DFT results

compound, space group, system, measured, method, remark, V/N [Å3/atom]
FeNi5, P-3m1, -2.4% uniaxial strain parallel to [0001], -, EAM (force field), -, 10.9
KI, Fm-3m, -, volume = 43.78 Å³/atom (diffraction), PET-MAD-S 1.6 (machine-learned potential), -, 44.3
Cd2AsCl, R3m, biaxially strained by -1.2% in the (0001) plane, -, CHGNet 0.3.0+D3(BJ) (machine-learned potential), doubtful: it relaxed to a cell whose proportions differ from the given one's by over 8%, 27.8
Ni2GeSi, Pmn2_1, -3.6% uniaxial strain parallel to [100], -, SevenNet-0 (machine-learned potential), -, 12.9
Li3Ge, Fm-3m, -, -, PBEsol, doubtful, 14.9
anti-Ruddlesden-Popper Sr4Sb2O, -, -, -, r2SCAN, -, 30.8
AlBNSb, Pmm2, -, -, PBEsol, -, 14.4
gray arsenic, -, -, "volume = 21.30 Å³/atom (4 K, diffraction)", optB86b-vdW, -, 21.9
NbVO4, I-4m2, at 5 GPa, -, PBEsol, -, 11.3
IrNiGe2, Pmn2_1, biaxially strained by +3% in the (001) plane, -, PBE, -, 15.4
zinc-blende SnGe, -, P = 4.5 GPa, -, GFN1-xTB (tight binding), -, 26.6
TiCoNiAl, P4mm, -, -, PBE, -, 12.8
fluorite-type cobalt disilicide, Fm-3m, -3% uniaxial strain parallel to [111], unstrained CoSi2 (Fm-3m): volume = 12.87 Å³/atom (diffraction), PBEsol, -, 12.3
MoSi2-type Ti2Zn, I4/mmm, -, -, WC, -, 15.7
Al2PAs, R3m, biaxially strained by -1.2% in the (0001) plane, -, PET-OMat-S (machine-learned potential), -, 21.8
hexagonal pearl ash, -, +1.5% uniaxial strain parallel to [0001], unstrained K2CO3 (P21/c): volume = 15.71 Å³/atom (diffraction), PBE, -, 17.4